Calculated properties

Compound & Symmetry & Theory & Remark & Result & lab value \\
\hline
NaAcRuH6 & P3m1 & DFT-HSE06 & - & theoretical minimum direct energy gap 2.56 eV; theoretical energy gap including spin-orbit interaction 2.53 eV; theoretical minimum direct band gap with spin-orbit coupling 2.53 eV & - \\
ZrHf$_2$Ca$_3$N$_6$ & C2/m & DFT-HSE06 & - & theoretical minimum direct energy gap 2.26 eV; theoretical energy gap including spin-orbit interaction 1.39 eV; theoretical minimum direct band gap with spin-orbit coupling 2.17 eV & - \\
MgCO3 & Pnma & DFT-HSE06 & - & theoretical minimum direct energy gap 6.77 eV; theoretical energy gap including spin-orbit interaction 6.74 eV & - \\
VAlMgO$_4$ & Imma & DFT-HSE06 & - & theoretical minimum direct energy gap 3.16 eV & - \\
Rb2NaTiOF5 & I4mm & DFT-HSE06 & - & theoretical minimum direct energy gap 6.07 eV; theoretical energy gap including spin-orbit interaction 6.06 eV & - \\
scheelite-type AgTcO4 & I41/a & DFT-HSE06 & - & theoretical minimum direct energy gap 2.93 eV; theoretical energy gap including spin-orbit interaction 2.69 eV & - \\
Cu$_2$K$_2$CsCl$_7$ & I4/mmm & DFT-HSE06 & - & theoretical minimum direct energy gap 1.50 eV & - \\
MnZnKBr$_5$ & C2/c & DFT-HSE06 & - & theoretical minimum direct energy gap 4.48 eV & - \\
CuBa$_2$Br$_6$ & P2$_1$/c & r2SCAN+rVV10 & - & theoretical minimum direct energy gap 0.92 eV & - \\
PdCl4 & C2/c & DFT-HSE06 & - & theoretical minimum direct energy gap 1.90 eV; theoretical energy gap including spin-orbit interaction 1.82 eV & - \\
Mn$_2$BaAs$_2$ & I4/mmm & GW (G₀W₀@r2SCAN) & - & theoretical minimum direct energy gap 0.92 eV; theoretical energy gap including spin-orbit interaction 0.64 eV; QP weight at the VBM 0.70; quasiparticle renormalization factor Z at the CBM 0.74 & band gap = 0.86 eV (single crystal, infrared transmission) \\
Al$_2$Rb$_4$S$_5$ & Pna2$_1$ & r2SCAN+rVV10 & - & theoretical minimum direct energy gap 3.76 eV & - \\
FeAcN$_3$ & C2/m & DFT-HSE06 & - & theoretical minimum direct energy gap 2.04 eV; theoretical energy gap including spin-orbit interaction 2.00 eV & - \\
ReTl$_2$I$_2$Cl$_4$ & C2/m & DFT-HSE06 & - & theoretical minimum direct energy gap 2.45 eV & - \\
In2Ti3S8 & C2/m & DFT-HSE06 & - & theoretical minimum direct energy gap 1.00 eV & - \\
IrCa$_3$O$_6$ & P2$_1$/c & DFT-HSE06 & - & theoretical minimum direct energy gap 1.85 eV & - \\
SrCl$_6$F$_2$ & P$\bar{1}$ & DFT-HSE06 & - & theoretical minimum direct energy gap 3.06 eV; theoretical energy gap including spin-orbit interaction 3.03 eV & - \\
MoAgLiCl$_6$ & P$\bar{3}$1c & DFT-HSE06 & - & theoretical minimum direct energy gap 1.16 eV & - \\
MnSrCsS$_4$ & P2$_1$/m & DFT-HSE06 & - & theoretical minimum direct energy gap 1.21 eV & - \\
ScAgCl$_4$ & C2/m & DFT-HSE06 & - & theoretical minimum direct energy gap 3.14 eV; theoretical energy gap including spin-orbit interaction 3.12 eV & - \\
Co$_2$AgRb$_3$Cl$_8$ & P$\bar{3}$m1 & DFT-HSE06 & - & theoretical minimum direct energy gap 4.03 eV & - \\
CaSO$_4$ & P6$_4$22 & GW (G₀W₀@r2SCAN) & - & theoretical minimum direct energy gap 9.39 eV; QP weight at the VBM 0.81; quasiparticle renormalization factor Z at the CBM 0.89 & - \\
Ca$_3$Fe$_3$As$_4$O$_{16}$ & P2$_1$/c & DFT-HSE06 & - & theoretical minimum direct energy gap 3.06 eV & - \\
HoN & Fm$\bar{3}$m & DFT-HSE06 & 4f levels left out & theoretical minimum direct energy gap 1.36 eV & HoN (Fm-3m): smallest direct gap = 1.48 eV (film, optical spectroscopy) \\
HgNa$_3$K$_3$F$_8$ & R$\bar{3}$m & DFT-HSE06 & - & theoretical minimum direct energy gap 5.13 eV; theoretical energy gap including spin-orbit interaction 5.03 eV; theoretical minimum direct band gap with spin-orbit coupling 5.03 eV & - \\
AlIn$_2$BiS$_6$ & C2/c & DFT-HSE06 & - & theoretical minimum direct energy gap 2.36 eV; theoretical energy gap including spin-orbit interaction 1.86 eV; theoretical minimum direct band gap with spin-orbit coupling 2.06 eV & - \\
NbPbCsS$_4$ & P2$_1$/m & DFT-HSE06 & - & theoretical minimum direct energy gap 3.17 eV; theoretical energy gap including spin-orbit interaction 2.80 eV; theoretical minimum direct band gap with spin-orbit coupling 2.96 eV & - \\
HfS$_2$ & P2$_1$/m & DFT-HSE06 & - & theoretical minimum direct energy gap 2.24 eV; theoretical energy gap including spin-orbit interaction 1.97 eV; theoretical minimum direct band gap with spin-orbit coupling 2.25 eV & HfS2 (P-3m1): band gap = 2.06 eV (an indirect gap, at 20 K, by optical transmittance and thermoreflectance, on a single crystal) \\
ZnSr$_3$O$_4$ & Cmmm & GW (G₀W₀@r2SCAN) & - & theoretical minimum direct energy gap 4.05 eV; QP weight at the VBM 0.75; quasiparticle renormalization factor Z at the CBM 0.82; theoretical energy gap including spin-orbit interaction 4.01 eV; theoretical minimum direct band gap with spin-orbit coupling 4.04 eV & - \\
TiP2O7 & P21/c & DFT-HSE06 & - & theoretical minimum direct energy gap 4.43 eV; theoretical energy gap including spin-orbit interaction 4.43 eV & - \\
RbTl2F3 & Pmc21 & DFT-HSE06 & - & theoretical minimum direct energy gap 3.42 eV; theoretical energy gap including spin-orbit interaction 3.08 eV; theoretical minimum direct band gap with spin-orbit coupling 3.32 eV & - \\
Ti$_3$Co$_3$Te$_2$O$_{16}$ & Cm & DFT-HSE06 & - & theoretical minimum direct energy gap 1.69 eV; theoretical energy gap including spin-orbit interaction 1.68 eV & - \\